orthorhombic Cu₂GeSe₃ (-1% biaxial strain in the (010) plane) was studied in WC, where its DOS within ~0.2 eV of EF equals 0.143 states/eV per atom.
Within HSE06, Sr₂IrO₃ (space group Immm) (on the lattice of Ba2IrO3) is found to have a DOS within ~0.2 eV of EF of 0.237 states/eV per atom.
Within HSE06, LuZnAl (space group Imma) (remark: doubtful: the average over energy may be far from the value at the Fermi level itself, and can even change the other way) is found to have a DOS within ~0.2 eV of EF of 0.514 states/eV per atom.
GaAl3N3P (space group Cm) (+3% biaxial strain in the (010) plane, other dimensions held) was studied in PBEsol, where its DOS within ~0.2 eV of EF equals 0.075 states/eV per atom, its ΔE vs. the undeformed cell equals 21.95 meV/atom and its mean in-plane stress σ∥ (positive = tensile) equals 8.441 GPa.
Zr₂N (space group P4₂/mnm) was studied in LDA, where its DOS within ~0.2 eV of EF equals 0.535 states/eV per atom.
In the lab, unstrained Fe3Pt (Pm-3m) shows an ordered moment of 2.7 μB (for Fe). Within LDA, L12 Fe₃Pt (space group Pm3̄m) (+1.2% biaxial strain in the (110) plane) is found to have a DOS within ~0.2 eV of EF of 1.318 states/eV per atom, an average vF of 2.795 10⁵ m/s, a spin polarization near the Fermi level of -37.94 % and a maximum local spin moment of 2.574 μB.
Within LDA, MnFe₂ (space group Cmcm) is found to have a DOS within ~0.2 eV of EF of 1.186 states/eV per atom.
Within PBEsol+SOC, CuPt-ordered Ga2AsSb (space group R3m) is found to have a DOS within ~0.2 eV of EF of 0.026 states/eV per atom.
NiAs-type TiAs (space group P63/mmc) was studied in r²SCAN, where its DOS within ~0.2 eV of EF equals 0.755 states/eV per atom, its average vF equals 3.153 10⁵ m/s, its orientationally averaged unscreened plasma frequency equals 3.477 eV, its intraband plasma frequency ωp (E ∥ ab) equals 2.948 eV, its unscreened plasma frequency along c equals 4.347 eV and its orientationally averaged ρλ figure of merit equals 13.56 10⁻¹⁶ Ω m².
Within HSE06, Mg4Ag3In (space group P4/mmm) is found to have a DOS within ~0.2 eV of EF of 0.255 states/eV per atom.
Within HISS, Y2AlSi3 (space group Imm2) is found to have a DOS within ~0.2 eV of EF of 0.349 states/eV per atom.
Within PBEsol, MoSi₄C₅ (space group P3m1) is found to have a DOS within ~0.2 eV of EF of 0.170 states/eV per atom, a G_VRH of 127.8 GPa, a Hill-averaged Young's modulus of 321.8 GPa, a C11 of 431.7 GPa, a C12 of 125.9 GPa and a C13 of 100.1 GPa.